Calculated properties

NbRuCoIr in F-43m; LAK; volume 15.3 Å3/atom
C7H4Br2Se in P21/m; r2SCAN+D3(BJ)-ATM; volume 14.4 Å3/atom
Gd2Cu2AlGa5 in Amm2; PBEsol; volume 17.5 Å3/atom
NiCrSb2 in P63/mmc; BEEF-vdW (remark: not the ground state); volume 20.4 Å3/atom
MgHg5S2Te4 in P3m1, +2.4% biaxial strain in the (0001) plane; TM; volume 32.1 Å3/atom
ordered Mg0.5Zn0.5S in P-4m2; vdW-DF3-opt2; volume 21.1 Å3/atom
Pt3AgCu2Al2 in Pmmm; PBEsol; volume 13.9 Å3/atom
CsPdO6Br in P312, (11-20) plane strained biaxially by +2.25%; vdW-DF-cx; volume 16.8 Å3/atom
Pb4S2SeTe in R3m, R3m chemical order, 10% hetero-pairs; r²SCAN; volume 29.3 Å3/atom
Ge3Si3N8 in P-6; HSE06; volume 11.3 Å3/atom
Sn4Zr4CN in C2/m; r²SCAN; volume 19.4 Å3/atom
CsBrF2 in P63/mmc; BEEF-vdW; volume 33.8 Å3/atom
MnPt in P4/mmm; PBEsol; volume 13.9 Å3/atom; vs experiment: volume 14.66 Å³/atom (diffraction)
RuGaCl6 in R-3; CHGNet 0.3.0 (machine-learned potential); volume 22.2 Å3/atom
Bi2Ge3O9 in P63/m; r2SCAN+D3(BJ); volume 14.7 Å3/atom; vs experiment: volume 14.86 Å³/atom (diffraction)
C18H10F2N2O4 in P21/c, at 2 GPa; rVV10; volume 9.0 Å3/atom; vs experiment: C18H10F2N2O4 (P21/c) at ambient pressure: volume 10.41 Å³/atom (293 K, diffraction)
CuN3 in I41/amd; rev-vdW-DF2; volume 12.4 Å3/atom
Cd2HfTiO6 in R3, uniaxial strain ∥ [0001]: -3%; PBEsol; volume 12.2 Å3/atom
V4Pd5Pt3 in C2, (001) plane strained biaxially by +1.5%; r²SCAN; volume 14.4 Å3/atom
RbGaHf2O6 in P4/mmm; PBEsol; volume 14.3 Å3/atom
KO in Cmce, uniaxial strain ∥ [100]: +1.5%; r²SCAN; volume 19.0 Å3/atom; vs experiment: unstrained KO (Cmce): volume 19.10 Å³/atom (diffraction)
Pb3SnS2Se2 in Pmm2, uniaxial strain ∥ [100]: +1.5%; PET-OMAD-S (machine-learned potential); volume 26.7 Å3/atom
Sn2Sb2Te3S2 in Cm; PET-MAD-S 1.6 (machine-learned potential); volume 31.9 Å3/atom
Pb2ZrO4 in I4/mmm; vdW-DF; volume 16.6 Å3/atom